Calculated properties

MnNi₃ (I4/mmm, no. 139) | PET-OMat-S (machine-learned potential) (remark: not the ground state) | average volume per atom 11.2 Å³ per atom [expt.: MnNi3 (Pm-3m): volume 11.60 Å³/atom (diffraction)]